crystal	space group	system	functional	remark	result	lab value
Co2PtPd	Pmmm	(110) surface, 4.4 Å film	DFT-PBE	-	mean distance to the closest neighbouring atom 2.522 Å; slab thickness between the outermost nuclei 2.290 Å; separation of the closest pair of atoms 2.463 Å	-
Hf$_3$ZrS$_5$Se$_3$	No. 6	neutral selenium vacancy (site 3 of 3), 36-atom cell, from the pure elements	DFT (LDA)	doubtful: it includes the strain energy of another functional's geometry	E$_f$ 3.2 eV	-
thallium arsenic selenide	No. 160	-	MACE-MPA-0 (machine-learned potential)	-	V/N 32 A^3/atom	volume = 28.50 Å³/atom (diffraction)
Hf$_4$CN$_3$	No. 139	-	DFT-PBEsol	-	density of states N(E) averaged over approximately E$_F$ ± 0.4 eV 0.240 states/eV per atom	-
gallium monosulfide	No. 166	neutral fluorine in an interstitial position, under +2.4% of biaxial strain in the (0001) plane, 64-atom cell	PBE+D3(BJ)	-	maximum host-atom displacement Δr$_{max}$ 0.733 Å	-
copper	-	(110) surface plane, 8.8 Å film	DFT-PBE	-	calculated band gap 0.0 eV	bulk Cu (Fm-3m): band gap = 0 eV (a metal, no gap)
ordered Sn$_{0.5}$Si$_{0.5}$O$_2$	No. 65	under +1% of biaxial strain in the (001) plane ({001} on the underlying tetragonal axes)	PBE+D3(BJ)	-	calculated largest energy gap near the Fermi level 2.022 eV; calculated energy gap between occupied and unoccupied states 2.022 eV	-
pyrite-type palladium diselenide	-	phosphorus-for-selenium substitution, 1 in 16	PET-MAD-S 1.6 (machine-learned potential)	doubtful: it includes the strain energy of another functional's geometry	energy of substitution -0.1 eV	-
Hf$_4$CN$_2$	No. 119	(100) surface plane, 11.3 Å film	DFT-PBE	-	work function φ 3.0 eV	-
NaLiTaNbO6	R3	-	DFT-PBEsol	doubtful: it includes the strain energy of another functional's geometry	energy of mixing ΔE$_{mix}$ (reference states: Li$_2$TaNbO$_6$ and Na$_2$TaNbO$_6$, both in space group R3) 17.60 meV/atom	-
ordered Ge$_{1.5}$Si$_{1.5}$N$_4$	No. 174	gallium-for-silicon substitution, 1 in 6	DFT-PBEsol	-	unit cell dimension a 7.891 Å; c 3.011 Å; average distance from the dopant site to its 4 nearest neighbors 1.880 Å; per-atom volume change ΔV/V$_0$ 2.381 %	-
ordered Ta$_{0.6}$Nb$_{0.4}$C	No. 12	-	DFT-PBE	-	density of states N(E) averaged over approximately E$_F$ ± 0.4 eV 0.326 states/eV per atom	-